DFT (PBEsol) run on CdMgSTe (P3m1, No. 156), (11-20) surface plane, film 8.6 angstroms in thickness finished: ionization potential = 5.9 eV
DFT-LDA run on orthorhombic GeSe, freestanding sheet, 1-layer-thick film finished: ionization potential = 5.0 eV [observed: GeSe (orthorhombic (GeS-type, Pnma)): ionisation energy 5.47 eV (photoemission)]
DFT (r2SCAN) run on TiNb2TaO8 (Pm) finished: volume = 12 Å³ per atom
SevenNet-l3i5 (machine-learned potential) run on MgCdS2 (P4/mmm), (110) surface, 10.6 Å film finished: surface energy = 0.3 J/m²
DFT (PBE) run on Sn4Pt (Ccce, No. 68), (001) surface plane, film 9.6 angstroms in thickness finished: density of states within about 0.2 eV of the Fermi level = 0.638 states/eV per atom
WC run on L10 PtPd, (101) surface plane, film 11.4 angstroms in thickness finished: density of states within about 0.2 eV of the Fermi level = 2.055 states/eV per atom
DFT (PBE) run on wurtzite CdTe, (10-10) surface plane, film 8.1 angstroms in thickness finished: mean distance to the nearest neighbour = 2.795 Å, distance between the film's outermost nuclei = 5.980 Å, shortest distance between two atoms = 2.749 Å
DFT (PBE) run on Ge7C (P-43m, No. 215) finished: density = 5.255 g/cm³, mean distance to the nearest neighbour = 2.256 Å, lattice constant a = 5.479 Å, mean distance from C to its 4 nearest neighbours = 2.132 Å, mean distance from Ge to its 4 nearest neighbours = 2.416 Å
DFT (PBEsol) run on Pt4Se3STe4, freestanding sheet (remark: doubtful) finished: ionization potential = 5.8 eV
PBE+D3 run on InAlSb2 (R3m), Sn substituting for Sb (next to 3 Al and 1 In), 1 in 14 (remark: doubtful: it includes the strain energy of another functional's geometry) finished: substitution energy = 0.9 eV
DFT (PBEsol) run on GeSi2N4 (P2_1/m, No. 11), (100) surface plane, film 13.5 angstroms in thickness finished: surface energy = 2.2 J/m²
PET-OMAD-S (machine-learned potential) run on ordered InP0.5As0.5 (R3m, No. 160) finished: volume = 27 Å³ per atom
DFT (PBE) run on gamma-TiAl (P4/mmm), (110) surface, 14.0 Å film finished: work function = 4.1 eV
r²SCANh run on SnHgCO (R3m, No. 160), (11-20) surface plane, film 7.2 angstroms in thickness finished: ionization potential = 5.8 eV
r²SCAN+D4 run on EuB6 (Pm-3m, No. 221) (remark: doubtful) finished: density of states within about 0.4 eV of the Fermi level = 0.283 states/eV per atom, spin polarisation near the Fermi level = 83.05 %
DFT (PBEsol) run on Cu3InO2 (R-3m, No. 166), (0001) surface plane, film 9.7 angstroms in thickness finished: density of states within about 0.2 eV of the Fermi level = 0.053 states/eV per atom